Calculated properties

body-centered cubic gold by DFT (PBE) → V/N 18 Å3/atom; vs experiment: Au (Fm-3m): volume = 16.96 Å³/atom (diffraction)
SiGe [P3m1, #156], ε_[0001] = -1%, uniaxial by PET-OMAD-S (machine-learned potential) → E_strain 0.865 meV atom⁻¹, uniaxial stress (tension positive) -1.336 GPa
MgCo6Ge6 [P6/mmm], +3% biaxial strain in the (0001) plane by DFT (PBEsol) → V/N 13 Å3/atom; vs experiment: unstrained MgCo6Ge6 (P6/mmm): volume = 13.27 Å³/atom (diffraction)
W₄S₅Se₃ [P3m1, #156], -1% isotropic strain within the (0001) plane by PBE+D3(BJ) → strain along the (0001) plane normal 0.361 %
Ge₂STe [Cm, #8], -2.25% isotropic strain within the (100) plane by PBE0@PBE (remark: doubtful: the step to a band edge, which was taken from another method's bands, may not hold here) → computed bandgap energy 0.9 eV
AlBP₂ [P4̄m2, #115] by r2SCAN meta-GGA → heat of formation -0.3 eV per atom
rock-salt MnTe [Fm-3m], on the lattice of CrTe by DFT (PBE) → computed bandgap energy 0.0 eV; vs experiment: MnTe (P63/mmc): band gap = 1.3 eV (roughly, an indirect gap, at liquid-helium temperature, on a bulk sample)
RuCoNiGe₆ [P3m1, #156], [11̄00]–[0001] shear strain: +3.6% by DFT (PBE) → DOS near E_F (about ±0.2 eV) 0.445 states/eV per atom